Calculated properties

Measurements on PbI2 (P3m1) find a volume of 41.84 Å³/atom (diffraction).
Task: estimate the PBE+D3(BJ) result for 6H-PbI₂.
Answer: volume 42 Å³ per atom

Task: estimate the PBEsol result for Al₅InP₆ (010) (Cm, #8) (11.7-Å-thick slab).
Answer: mean distance to the nearest neighbour 2.363 Å, distance between the film's outermost nuclei 10.52 Å and shortest distance between two atoms 2.330 Å

Q: What does PBEsol give for Sb substituting for W in a sheet of WSeTe (1 in 12) (remark: doubtful)?
A: The net spin moment of the cell is 1 μB.

In experiments on bulk Si (diamond, Fd-3m), the smallest direct gap is 3.3 eV (300 K).
Q: What does PBEsol give for the (001) surface of diamond cubic Si (Fd-3m) (5.4 Å film, hydrogen-capped)?
A: The theoretical smallest direct gap is 1.923 eV.